DFT results

Task: estimate the MACE-MPA-0 (machine-learned potential) result for B31 nickel monosilicide (-1.2% biaxial strain parallel to (001)).
Answer: cell volume per atom 11.9 Å³ per atom
In the lab, unstrained NiSi (Pnma) shows a volume of 12.10 Å³/atom (diffraction).

Q: What does DFT-PBEsol give for Pb$_3$SnRu$_2$O$_9$ [P4/mmm] (+1.5% biaxial strain parallel to (001))?
A: The cell volume per atom is 12.9 Å³ per atom.

Task: estimate the MACE-MPA-0 (machine-learned potential) result for GeSiO4 [C2221].
Answer: formation energy from the elements -2.38 eV/atom

Task: estimate the DFT-PBEsol result for magnesium [R$\bar{3}$m].
Answer: lattice constant a 3.166 Å, length of lattice vector c 23.36 Å, volumetric mass density 1.791 g cm⁻³, average nearest-neighbour interatomic distance 3.166 Å and smallest separation between any magnesium atom and another atom 3.166 Å
In experiments on Mg (hex, P63/mmc), the density is 1.74 g/cm³.

Task: estimate the DFT-HSE06 result for Cd$_2$SSe [P$\bar{4}$m2].
Answer: calculated bandgap energy 1.75 eV

Q: What does LDA (VWN) give for gallium telluride [P6$_3$/mmc] (at the lattice parameters of GaSe)?
A: The density of states within about 0.2 eV of the Fermi energy is 0.054 states/eV per atom.

Q: What does DFT-r2SCAN give for NiCu$_3$ [P$\bar{6}$m2]?
A: The calculated bandgap energy is 0.00 eV.
When Cu0.75Ni0.25 (alloy, Fm-3m) is measured, the band gap is 0 eV (metallic, no gap).

Task: estimate the DFT-PBE result for In$_2$Ga$_2$AlN$_5$ [C222$_1$] (+0.5% uniaxial deformation along [010]).
Answer: cell volume per atom 13.1 Å³ per atom